First-principles data

| Compound | Symmetry | Case | Theory | Remark | Highest zone-center phonon [cm-1] | experiment |
|---|---|---|---|---|---|---|
| Ba3Ti2S6 | I4/mmm | +1% biaxial strain in the (001) plane | MACE-MPA-0 (machine-learned potential) | without LO-TO splitting | 323 | - |
| Ga4BAs5 | I-4 | - | DFT-PBEsol | without LO-TO splitting | 567 | - |
| Ge3Ga3Sb3SeS2 | P31m | +1% uniaxial strain along [11-20] | MACE-MPA-0+D3(BJ) (machine-learned potential) | without LO-TO splitting | 241 | - |
| Sn6S5Se | C2/m | on the lattice of Pb6S5Se | DFT-r2SCAN | doubtful: the cells may differ in a second way, such as a distortion that only some of them made, so their differences needn't come from the stated change; without LO-TO splitting | 209 | - |
| AgIrS2 | R-3m | - | MACE-MPA-0 (machine-learned potential) | without LO-TO splitting | 340 | - |
| Ba3Y | Cmmm | - | DFT-r2SCAN | without LO-TO splitting | 100 | - |
| MgZn3Se2Te2 | P3m1 | - | PET-OMat-S+D3(BJ) (machine-learned potential) | without LO-TO splitting | 317 | - |
| CsZn4P2As | P4/mmm | - | DFT-HSE06 | without LO-TO splitting | 310 | - |
| Al4As2PSb | I-4 | - | DFT-r2SCAN | without LO-TO splitting | 392 | - |
| Li2HgSe2 | I4/mmm | - | DFT-PBEsol | without LO-TO splitting | 253 | - |
| LaS2 | C2/m | - | PET-OMat-S (machine-learned potential) | without LO-TO splitting | 399 | - |
| PtCo2Pd | P4mm | on the lattice of FeCo2Pd | DFT-r2SCAN | doubtful: it relaxed to a cell whose proportions differ from the given one's by over 8%; without LO-TO splitting | 303 | - |
| hcp Li | P63/mmc | - | DFT-PBEsol | without LO-TO splitting | 308 | - |
| CaLaIrZn | Amm2 | - | PET-MAD-S 1.6 (machine-learned potential) | without LO-TO splitting | 195 | - |
| Al3GaP2As2 | Amm2 | - | DFT-r2SCAN | without LO-TO splitting | 422 | - |
| L12 FePd3 | Pm-3m | +1.5% biaxial strain in the (110) plane | SevenNet-l3i5 (machine-learned potential) | without LO-TO splitting | 222 | - |
| Ag2ZnSiTe4 | I-4 | - | DFT-r2SCAN | without LO-TO splitting | 334 | - |
| InB4P3As2 | I-4m2 | - | PET-MAD-S 1.6 (machine-learned potential) | without LO-TO splitting | 800 | - |
| KLi2VO4 | I-42m | - | SOGGA11 | doubtful: it relaxed to a cell whose proportions differ from the given one's by over 8%; without LO-TO splitting | 788 | - |
| K2Ag2ThS4 | C2/m | +1.6% uniaxial strain along [100], other dimensions held | DFT-HSE06 | without LO-TO splitting | 282 | - |
| LiAlI4 | I-4 | -1.5% biaxial strain in the (100) plane, other dimensions held | DFT-PBEsol | without LO-TO splitting | 337 | - |
| SrMoF6 | C2/m | - | DFT-r2SCAN | doubtful: it relaxed to a cell whose proportions differ from the given one's by over 8%; without LO-TO splitting | 625 | - |
| ZrCo3B | Pm-3m | - | BEEF-vdW | without LO-TO splitting | 662 | - |
| In2AlN3 | P-3m1 | +0.8% biaxial strain in the (0001) plane | DFT-r2SCAN | without LO-TO splitting | 621 | - |
| GeSiCSn | Cc | at 2.5 GPa | DFT-HSE06 | without LO-TO splitting | 773 | - |
| Cd3HgZn3Te7 | R3m | - | DFT-PBEsol | without LO-TO splitting | 191 | - |
| Ti2Nb2C3N | Cmmm | - | PET-MAD-S 1.6 (machine-learned potential) | without LO-TO splitting | 702 | - |
| NbRuFe4 | F-43m | - | DFT-PBEsol | without LO-TO splitting | 390 | - |
| NbVMo2 | Imm2 | - | DFT-PBEsol | without LO-TO splitting | 280 | - |
| wulfenite (PbMoO4) | I41/a | at 12 GPa | DFT-PBEsol | without LO-TO splitting | 880 | PbMoO4 (tetragonal wulfenite, I41/a) at ambient pressure: highest zone-centre phonon = 876 cm⁻¹ (powder, Raman spectroscopy) |
| LaLuCu2O2Se2 | P4mm | -2.4% uniaxial strain along [100] | r²SCAN+D4 | without LO-TO splitting | 515 | - |
| Cs2K3NaH4Cl2 | C2 | - | PET-MAD-S 1.6+D3(BJ) (machine-learned potential) | without LO-TO splitting | 928 | - |